Crystal, Space group, Theory, Cell volume per atom [Å^3/atom], expt.
ordered Sn0.5Si2.5C, "P-42m, no. 111", DFT (PBEsol), 15.6, -
PdAuSn2, P-3m1, PET-OMAD-S (machine-learned potential), 20.9, -
LiCuInGaO4, P3m1, revPBE+D3(BJ)+U, 12.4, -
ZrTiO4, C2/m, DFT (PBE), 13.1, -
lanthanum yttrium tantalum oxide LaY5Ta2O14, "C2/m, no. 12", DFT (PBEsol), 13.1, -
platinum nickel silicide Pt3NiSi4, "P2_1/m, no. 11", DFT (PBEsol), 14.1, -
lead aluminum gallium oxide PbAlGaO4, "Cc, no. 9", SevenNet-l3i5 (machine-learned potential), 15.3, -
BiSbSTe2, R3m, PBE+D3(BJ), 29.3, -
Sb2NbAsO10, "Amm2, no. 38", MACE-MPA-0 (machine-learned potential), 16.2, -
ordered Cs0.25K0.75Cl, "R-3m, no. 166", PET-OMat-S (machine-learned potential), 35.2, -
Sn2SiGe7C10, "C2, no. 5", DFT (PBE), 12.9, -
B2 KCl, -, r2SCAN meta-GGA, 26.8, KCl (Fm-3m): volume 30.94 Å³/atom (diffraction)